Simulation summary

When carbon dioxide-V is calculated with MACE-MPA-0 (machine-learned potential), the volume is 8.0 Å³ per atom. Experiment gives CO2 (Pa-3) a volume of 14.82 Å³/atom (150 K, diffraction). When monoclinic AgInSn (#12) is calculated with PET-OMat-S (machine-learned potential) (remark: doubtful: it relaxed to a cell whose proportions differ from the given one's by over 8%), the lowest optical phonon at the zone centre (negative if imaginary) is 32.62 cm⁻¹. We ran PBEsol on tetragonal Ta$_{5}$Nb$_{3}$Mn$_{4}$In$_{4}$ (#107) and found that its reflectance at 589 nm is 60.33 %, its refractive index at 589 nm is 4.396, its extinction coefficient at 589 nm is 3.900, its refractive index at 193 nm is 1.192 and its extinction coefficient at 193 nm is 2.848. When orthorhombic Co$_{4}$PtPdNi$_{2}$ (#65) (at p = 10 GPa) is calculated with PBEsol+SOC, the density of states within about 0.2 eV of the Fermi level is 1.090 states/eV per atom, the largest spin moment on one atom is 1.693 μB and the largest orbital moment on one atom, in size is 0.075 μB.